Computed values

Sr<sub>3</sub>Hf<sub>2</sub>PbO<sub>9</sub> (P-3m1, No. 164)
functional: PBEsol
remark: doubtful
hole mass (harmonic mean over directions): 1.192 m_e

ZrSn<sub>4</sub>S<sub>10</sub> (P-3m1, No. 164)
functional: HSE06@PBE
theoretical band gap: 1.86 eV

L12-ordered Au<sub>3</sub>Cu
functional: PBEsol
mean Fermi velocity: 8.215 10⁵ m/s

Cr<sub>3</sub>RuAs<sub>4</sub> (P2/m, No. 10)
functional: r²SCAN
remark: doubtful: it includes the strain energy of another functional's geometry
energy of formation: -0.31 eV/atom

Mg2Zn4SSe5 (P3m1), +0.8% biaxial strain in the (0001) plane
functional: PW91
theoretical smallest direct gap: 1.468 eV

Ca<sub>3</sub>Hf<sub>3</sub>Cd<sub>2</sub>C<sub>2</sub> (P-4m2, No. 115), +3% (001) biaxial strain
functional: PBEsol
remark: doubtful: the average over energy may be far from the value at the Fermi level itself, and can even change the other way
density of states within about 0.2 eV of the Fermi level: 0.862 states/eV per atom

Ca<sub>2</sub>H<sub>2</sub>ClBr (P4mm, No. 99), -2% (001) biaxial strain
functional: HSE06
theoretical band gap: 5.13 eV

Pb<sub>2</sub>ZnSTe<sub>2</sub> (P3m1, No. 156)
functional: RPBE
remark: without LO-TO splitting
top optical phonon: 209 cm-1

HfTaMoC<sub>3</sub> (P-3m1, No. 164), P-3m1 ordered phase, 0% dissimilar pairs
functional: PBEsol
density of states within about 0.4 eV of the Fermi level: 0.345 states/eV per atom
energy relative to the P3m1 order: 17.22 meV/atom

BaLa<sub>3</sub>As<sub>3</sub>S (P-6m2, No. 187)
functional: PBEsol
lattice constant a: 5.147 Å
lattice constant c: 11.77 Å
density: 4.986 g/cm³
mean distance to the nearest neighbour: 2.935 Å

SbSe<sub>2</sub> (C2/c, No. 15)
functional: r²SCAN
theoretical smallest direct gap: 0.326 eV

La8Te (P-62m)
functional: PBEsol
density of states within about 0.2 eV of the Fermi level: 1.491 states/eV per atom

monoclinic Sm2NiRuO6 (P2_1/c)
functional: PBE+U
energy of formation: -2.64 eV/atom

FeCdIn<sub>8</sub> (C222, No. 21)
functional: LAK
density of states within about 0.2 eV of the Fermi level: 0.428 states/eV per atom
spin polarisation near the Fermi level: -19.06 %
largest spin moment on one atom: 2.538 μB

TaMoN<sub>2</sub> (P-6m2, No. 187), keeping the TaNbN<sub>2</sub> lattice
functional: PBE
mean distance to the nearest neighbour: 2.235 Å
mean distance from the Mo site to its 6 nearest neighbours: 2.238 Å

TiVGe<sub>2</sub> (Pmmm, No. 47), under 6 GPa pressure
functional: LDA (VWN)
density of states within about 0.2 eV of the Fermi level: 0.710 states/eV per atom

Ta<sub>3</sub>W<sub>2</sub>Pt<sub>5</sub> (P4/mmm, No. 123), -1.5% (001) biaxial strain
functional: PBE
theoretical band gap: 0.00 eV

ordered Mg<sub>0.25</sub>Zn<sub>0.75</sub>O (Cm, No. 8), +4.5% (001) biaxial strain
functional: PW91
theoretical band gap: 1.11 eV
measured: Mg0.25Zn0.75O (alloy, wurtzite, P63mc): band gap 3.8 eV (film, 300 K, optical absorption)

SrFePt (Imma, No. 74), under uniaxial strain of +2.4% in the [100] direction
functional: PBEsol
volume: 18.7 Å³/atom

Pt2CuAl6 (I4/mmm)
functional: MACE-MPA-0 (machine-learned potential)
remark: without LO-TO splitting
top optical phonon: 297 cm-1

Mg3ZnO4 (R-3m)
functional: rigid-ion Morse (force field)
bulk modulus: 173 GPa

SnSSe (P3m1, No. 156)
functional: PBE+D3(BJ)
energy of formation: -0.45 eV/atom

wurtzite cadmium monoxide
functional: PBE
volume: 16.8 Å³/atom
measured: CdO (Fm-3m): volume 12.94 Å³/atom (diffraction)

ReMoO<sub>6</sub> (Cmmm, No. 65), +1.5% (100) biaxial strain
functional: PET-MAD-S 1.6 (machine-learned potential)
energy relative to the unstrained cell: 8.752 meV/atom
mean in-plane stress, positive in tension: 6.245 GPa